First-principles data

Task: estimate the DFT-r2SCAN result for Ta₂Mo₃ in No. 166.
Answer: cell volume per atom 16.5 A^3/atom

Q: What does Tersoff (force field) give for zinc(II) oxide (+0.8% biaxial strain parallel to (0001))?
A: The cell volume per atom is 11.9 A^3/atom.
When unstrained ZnO (P63mc) is measured, the volume is 11.80 Å³/atom (diffraction).

Task: estimate the DFT-PBEsol result for rhombohedral Bi in R-3m (at 1 GPa).
Answer: cell volume per atom 33.6 A^3/atom
Experimentally, Bi (R-3m) at ambient pressure has a volume of 35.38 Å³/atom (diffraction).

Q: What does DFT (LDA) give for cubic BAs in F-43m?
A: The cell volume per atom is 13.4 A^3/atom.
Measurements on it find a volume of 13.63 Å³/atom (diffraction).

Q: What does GFN1-xTB (tight binding) give for 2H-SiC in P63mc (-0.8% biaxial strain in the (11-20) plane)?
A: The cell volume per atom is 11.2 A^3/atom.
Experimentally, unstrained SiC (P63mc) has a volume of 10.34 Å³/atom (diffraction).

Q: What does DFT (LDA) give for Re in Fm-3m?
A: The cell volume per atom is 14.4 A^3/atom.
Experiment gives Re (P63/mmc) a volume of 14.71 Å³/atom (diffraction).

Task: estimate the PET-OMAD-S (machine-learned potential) result for CaRu₂As₂ in No. 139.
Answer: cell volume per atom 17.7 A^3/atom

Q: What does DFT (LDA) give for B3 beryllium telluride (0.5 GPa)?
A: The cell volume per atom is 21.3 A^3/atom.

Task: estimate the DFT-PBEsol result for Ca₂As in No. 139.
Answer: cell volume per atom 26.4 A^3/atom

Task: estimate the DFT-PBEsol result for InB₂N₂P in No. 156.
Answer: cell volume per atom 11.0 A^3/atom

Q: What does PET-OMat-S (machine-learned potential) give for zinc(II) selenide (0.5 GPa)?
A: The cell volume per atom is 23.4 A^3/atom.
When ZnSe (F-43m) at ambient pressure is measured, the volume is 22.76 Å³/atom (diffraction).

Q: What does MACE-MPA-0 (machine-learned potential) give for B11 TiAu in No. 129?
A: The cell volume per atom is 16.8 A^3/atom.
In the lab, TiAu (Pm-3m) shows a volume of 17.23 Å³/atom (diffraction).

Task: estimate the DFT-PBEsol result for anduoite (ruthenium diarsenide) (6 GPa).
Answer: cell volume per atom 16.1 A^3/atom
Measurements on RuAs2 (Pnnm) at ambient pressure find a volume of 16.61 Å³/atom (diffraction).

Task: estimate the vdW-DF-cx result for KO3Br in R3m.
Answer: cell volume per atom 16.4 A^3/atom
Experimentally, it has a volume of 16.95 Å³/atom (diffraction).

Q: What does DFT-PBE give for Al₃P₂Sb in No. 119?
A: The cell volume per atom is 24.0 A^3/atom.

Q: What does r2SCAN+D3(BJ) give for boron nitride in No. 194?
A: The cell volume per atom is 5.3 A^3/atom.
In experiments on BN (F-43m), the volume is 5.91 Å³/atom (diffraction).

Q: What does DFT-r2SCAN give for tetragonal zirconium dihydride?
A: The cell volume per atom is 9.2 A^3/atom.
When ZrH2 (I4/mmm) is measured, the volume is 9.09 Å³/atom (diffraction).

Q: What does PET-OMAD-S (machine-learned potential) give for 4H-zinc sulphide (P63mc before relaxation)?
A: The cell volume per atom is 19.2 A^3/atom.
Experimentally, ZnS (P63mc) has a volume of 19.81 Å³/atom (4-layer polytype, diffraction).

Task: estimate the DFT-PBEsol result for face-centered cubic lanthanum.
Answer: cell volume per atom 33.7 A^3/atom
As measured, it has a volume of 37.30 Å³/atom (diffraction).

Q: What does WC give for Hf₂ZrTiN₄ in No. 119?
A: The cell volume per atom is 11.1 A^3/atom.

Q: What does PET-MAD-S 1.6 (machine-learned potential) give for antiperovskite Sr₃NSb?
A: The cell volume per atom is 27.8 A^3/atom.

Task: estimate the DFT-PBE result for ordered Hf₀.₂₅Zr₀.₇₅N in No. 123.
Answer: cell volume per atom 12.0 A^3/atom

Q: What does DFT-PBEsol give for aluminium phosphate in No. 82 (12 GPa)?
A: The cell volume per atom is 10.6 A^3/atom.
As measured, AlPO4 (P3221) at ambient pressure has a volume of 12.88 Å³/atom (298 K, diffraction).

Task: estimate the MACE-MPA-0 (machine-learned potential) result for AlBPSb in No. 156 (+0.8% uniaxial deformation along [0001]).
Answer: cell volume per atom 20.3 A^3/atom